Computed values

formula & space group & functional & atomic volume [Å³/atom] & observed \\
\hline
ScNiRu & Imma, orthorhombic & r²SCAN & 15 & - \\
larnite (dicalcium silicate) & - & r²SCAN & 12 & volume 12.37 Å³/atom (diffraction) \\
LiSr2Cu2 & Cmmm, orthorhombic & r²SCAN & 28 & - \\
MnPt7 & Fm-3m, cubic & r²SCAN & 15 & - \\
In5P3S3 & Cm & r²SCAN+rVV10 & 26 & - \\
Pb3AsI3 & P2_1/m, monoclinic & r²SCAN+rVV10 & 37 & - \\
MnSn & P4/nmm, tetragonal & r²SCAN & 20 & - \\
BaS4O13 & C2/c, monoclinic & r²SCAN & 15 & - \\
ThBN & Cmcm & r²SCAN & 13 & - \\
CaCu6As4 & I4/mmm, tetragonal & r²SCAN & 16 & - \\
LaPt2Si2 & P4/nmm, tetragonal & r²SCAN & 18 & - \\
Ta6Fe7 & R-3m & r²SCAN & 14 & - \\